Task: estimate the DFT-HSE06 result for a (110)-oriented PtCaAs surface in Pmc2_1 (11.7 Å thin film).
Answer: EA 3.5 eV

Q: What does DFT-PBEsol give for a (010)-oriented RbBr2Cl surface in Cm (5.1 Å thin film)?
A: The EA is 4.2 eV.

Q: What does DFT-r2SCAN give for the (100) surface of CsTl4I5 in Immm (9.9 Å film)?
A: The EA is 2.2 eV.

Q: What does DFT-HSE06 give for the (11-20) surface of Ba4CaTe5 in R-3m (7.2 Å film)?
A: The EA is 2.4 eV.

Task: estimate the DFT-r2SCAN result for a two-dimensional crystal of CoMn2O6 in C2/m (2L) (remark: not the ground state).
Answer: EA 7.7 eV

Q: What does DFT-HSE06 give for a two-dimensional crystal of ordered Sn0.5Ge0.5Se in P2_1/m (1 monolayer)?
A: The EA is 3.2 eV.

Q: What does DFT-r2SCAN give for a (100)-oriented AlGa2N2P surface in Imm2 (5.1 Å thin film)?
A: The EA is 3.9 eV.

Task: estimate the r²SCAN+D3(BJ) result for a two-dimensional crystal of ZrHfS3Te in Pm (1 monolayer).
Answer: EA 5.0 eV

Q: What does DFT-PBEsol give for a (010)-oriented Zn3CdSe2Te2 surface in Cm (8.4 Å thin film)?
A: The EA is 3.7 eV.

Task: estimate the DFT-HSE06 result for a (100)-oriented VZn2O4 surface in C2/m (5.1 Å thin film).
Answer: EA 3.2 eV

Task: estimate the DFT-HSE06 result for a two-dimensional crystal of WTe2 (tungsten ditelluride).
Answer: EA 3.6 eV

Task: estimate the GAM result for a (010)-oriented Zn3Hg2Se4Te surface in Imm2 (4.2 Å thin film).
Answer: EA 3.8 eV

Task: estimate the SG4 result for the (11-20) surface of Ba2Ag2AsSb in P-6m2 (7.0 Å film).
Answer: EA 3.5 eV

Task: estimate the DFT-HSE06 result for the (100) face of Sr2GeO4 (strontium orthogermanate) in P2_1/m (10.8 Å thin film).
Answer: EA 2.0 eV

Q: What does DFT-HSE06 give for the (100) surface of Ca2SnO4 in Pbam (8.6 Å film)?
A: The EA is 3.6 eV.

Measurements on ZrO2 (phase not stated) find an electron affinity of 2.4 eV.
Task: estimate the vdW-DF3-opt1 result for the (010) face of ZrO2 (zirconium dioxide) in C2/m (11.8 Å thin film).
Answer: EA 2.9 eV

In the lab, Mg0.2Zn0.8O (P63mc) shows an electron affinity of 3.7 eV (film, UPS and UV-vis Tauc gap).
Task: estimate the DFT-r2SCAN result for a (010)-oriented ordered Mg0.2Zn0.8O surface in Immm (4.3 Å thin film).
Answer: EA 3.5 eV

Q: What does optB88-vdW give for a (001)-oriented BiCa2F surface in P4/nmm (8.8 Å thin film)?
A: The EA is 2.2 eV.

Task: estimate the DFT-PBEsol result for a (110)-oriented Ba4SbBr5 surface in C2/m (14.2 Å thin film).
Answer: EA 2.5 eV

Task: estimate the LAK result for a two-dimensional crystal of MoWSnS6.
Answer: EA 5.4 eV

Task: estimate the DFT-HSE06 result for the (010) face of TiSiO4 (titanium orthosilicate) in Cmmm (12.6 Å thin film).
Answer: EA 6.1 eV

Experiment gives MoTe2 (P63/mmc) an electron affinity of 4.14 eV (film, 5.6 nm, UPS valence edge combined with the Tauc gap).
Q: What does EV93 give for a two-dimensional crystal of MoTe2 (molybdenum ditelluride) in P-6m2 (2L)?
A: The EA is 3.4 eV.

Task: estimate the DFT-HSE06 result for a (100)-oriented CoEuO3 surface in Pnma (10.6 Å thin film) (remark: doubtful).
Answer: EA 4.8 eV

Task: estimate the optB86b-vdW result for the (010) surface of MgCdSe2 in Cm (10.6 Å film).
Answer: EA 4.2 eV

Q: What does rVV10 give for a sheet of Sb6STe8 in Cm (1 layer) (remark: doubtful)?
A: The EA is 4.7 eV.

Task: estimate the DFT-PBEsol result for a (100)-oriented RbCl3 surface in P-1 (5.5 Å thin film).
Answer: EA 4.3 eV

Q: What does DFT-PBEsol give for a (001)-oriented PbLiCsSe2 surface in C2/m (9.8 Å thin film)?
A: The EA is 2.3 eV.

Q: What does DFT-PBEsol give for the (11-20) surface of wurtzite CdO in P63mc (5.4 Å film)?
A: The EA is 5.0 eV.

Q: What does DFT-r2SCAN give for a (10-11) thin film of ZrGe2O6 (slab thickness of about 12 Å, indexed in the ordered cell, O atoms nearest the surface replaced with Se)?
A: The EA is 3.7 eV.

Q: What does r²SCAN+D3(BJ) give for a sheet of SiSbSe3 in R-3 (2 layers)?
A: The EA is 4.2 eV.

Task: estimate the HSE06+D3(BJ) result for a two-dimensional crystal of Sn4TiS8Se2 in C2/m (1 monolayer).
Answer: EA 5.5 eV

Task: estimate the HSE12 result for a (001) film of InI2 (about 11 Å thick).
Answer: EA 3.7 eV